DFT results

compound & space group & experimental value & theory & result \\
\hline
LiVO(CO3) & P21/c & - & r2SCAN+U & occupation n_3d per V atom 3.1; VBM-referenced center of mass of the occupied V 3d partial DOS -2.19 eV; occupation n_2p per C atom 1.4; VBM-referenced center of mass of the occupied C 2p partial DOS -7.90 eV; occupation n_2p per O atom 4.9; VBM-referenced center of mass of the occupied O 2p partial DOS -4.76 eV \\
lanthanum americium oxide (LaAmO₄) & R3̄m, no. 166 & - & r2SCAN & reflectivity at 450 nm 17 %; reflectivity at 550 nm 19 %; reflectivity at 633 nm 23 %; reflectivity at 650 nm 22 % \\
Nb-Ir-Ga compound NbIrGa & P6̄2m, no. 189 & - & r2SCAN & lightness in the CIE L*a*b* color space 80; redness (a*) -1; b* (CIELAB color) 0.00; metric chroma C*_ab 1 \\
C₂₀H₁₈Br₂O₄ & P1̄, no. 2 & - & r2SCAN+rVV10 shifted to the HSE06 gap & static index of refraction (electronic only) 1.81; high-frequency relative permittivity 3.26; real refractive index (589 nm) 1.87; long-wavelength birefringence 0.259; double refraction for 589 nm light 0.318; Abbe number V_d 16 \\
Sc-Ga-Sn compound Sc₆Ga₂Sn & Immm, no. 71 & - & r2SCAN & magnetization M 0.2 μB per atom \\
Ca-Y-Mg compound CaYMg₁₄ & P4/mmm, no. 123 & - & r2SCAN & unscreened free-carrier plasma energy ħω_p 4.45 eV; minimum Drude plasma frequency over polarization directions 3.90 eV; lowest bulk plasmon energy 10.80 eV; quasi-static Q_LSPR (−ε_1/ε_2) at 633 nm 1.5; fraction of incident sunlight absorbed by an opaque specimen 19 %; fraction of daylight transmitted by a 10-nm-thick film 26 % \\
NaHSO4 & P21/c & - & r2SCAN & stiffness matrix element C11 48.3 GPa; stiffness matrix element C12 24.7 GPa; stiffness matrix element C13 21.8 GPa; stiffness matrix element C22 40.3 GPa; stiffness matrix element C23 24.8 GPa; stiffness matrix element C33 48.8 GPa \\
Mg-Hf-Ir-Cu compound MgHfIrCu & F4̄3m, no. 216 & - & r2SCAN & average Bader volume of Mg 5.2 Å^3; average Bader volume of Hf 13.4 Å^3; average Bader volume of Ir 28.3 Å^3; average Bader volume of Cu 17.0 Å^3 \\
KSnAsS₅ & Pbam, no. 55 & band gap 2.11 eV (powder, diffuse reflectance), optical gap 2.11 eV (at an unstated temperature, by diffuse reflectance, on a powder) & r2SCAN+rVV10 & calculated lowest direct bandgap 2.11 eV; calculated band gap with SOC 2.04 eV \\
Sr-Mg-Au-Al compound Sr₂MgAu₄Al₃ & P4̄m2, no. 115 & - & r2SCAN & Im ε_inter at ħω = 3 eV 4.7; Im ε_inter at ħω = 5 eV 5.2 \\
Ti-Fe-Pd compound Ti₃FePd₁₂ & P6̄m2, no. 187 & - & r2SCAN & magnetization M 0.0 μB per atom \\
Li5CrCl8 & Cmmm & - & r2SCAN+U & stiffness matrix element C11 45.1 GPa; stiffness matrix element C12 15.6 GPa; stiffness matrix element C13 10.5 GPa; stiffness matrix element C22 46.4 GPa; stiffness matrix element C23 15.7 GPa; stiffness matrix element C33 58.1 GPa \\